When Cu3Au-type Ag<sub>3</sub>Au is calculated with DFT (r2SCAN), the free-carrier plasma energy averaged over all directions is 8.484 eV and the mean ρ<sub>0</sub> × λ over crystal directions is 9.735 10⁻¹⁶ Ω m².
We ran GW (G0W0@PBE) on lime (calcium oxide) (under 15 GPa) and found that its calculated E<sub>gap</sub> is 5.9 eV. In the lab, CaO (Fm-3m) at ambient pressure shows a band gap of 7.03 eV.
We ran DFT (r2SCAN) on copper niobium selenide (Cu<sub>3</sub>NbSe<sub>4</sub>) (P-43m, no. 215) (with the lattice vectors of Cu<sub>3</sub>NbS<sub>4</sub>) and found that its calculated smallest valence-to-conduction band gap at the same k-point is 1.835 eV. In experiments on unstrained Cu3NbSe4 (P-43m), the smallest direct gap is 2.45 eV (powder, optical absorption).
We ran PET-OMAD-S (machine-learned potential) on Hf<sub>2</sub>N<sub>2</sub>S (P-3m1, no. 164) (under 9 GPa) and found that its atomic volume is 13 Å³/atom.
We ran DFT-PBE on sodium telluride (Na<sub>2</sub>Te) (Fm-3m, no. 225) (-1% strain applied along the [001] axis) and found that its atomic volume is 33 Å³/atom. In the lab, unstrained Na2Te (Fm-3m) shows a volume of 32.42 Å³/atom (diffraction).
We ran DFT-PBEsol on delafossite copper indium oxide and found that its average electron effective mass is 0.49 m_e.
We ran DFT-PBEsol on RbYTe<sub>2</sub> (R-3m, no. 166) and found that its θ<sub>D</sub> from elastic constants is 189.9 K.
When α-molybdenum diboride (under 10 GPa) is calculated with DFT-PBE, the atomic volume is 9 Å³/atom. Measurements on MoB2 (P6/mmm) at ambient pressure find a volume of 8.27 Å³/atom (diffraction).
When MgZnTe<sub>2</sub> (P-4m2, no. 115) (-4.5% (001) biaxial strain) is calculated with MACE-MPA-0+D3(BJ) (machine-learned potential), the atomic volume is 30 Å³/atom.
When ZrWAlC (P-6m2, no. 187) is calculated with DFT (r2SCAN), the ρ<sub>ph</sub>(300 K) in the ab plane is 67.84 uOhm cm, the ρ<sub>c</sub> (phonon-limited, 300 K) is 145.9 uOhm cm and the electronic mean free path ℓ at 300 K is 1.963 nm.
We ran DFT-PBEsol on NbCu<sub>3</sub> (Pm-3m, no. 221) and found that its bulk modulus B<sub>0</sub> is 166 GPa.
We ran DFT (r2SCAN) on hcp Re (P63/mmc) and found that its density of states N(E) averaged over approximately E<sub>F</sub> ± 0.2 eV is 0.742 states/eV per atom and its Fermi-surface average of v<sub>F</sub> is 5.279 10⁵ m/s.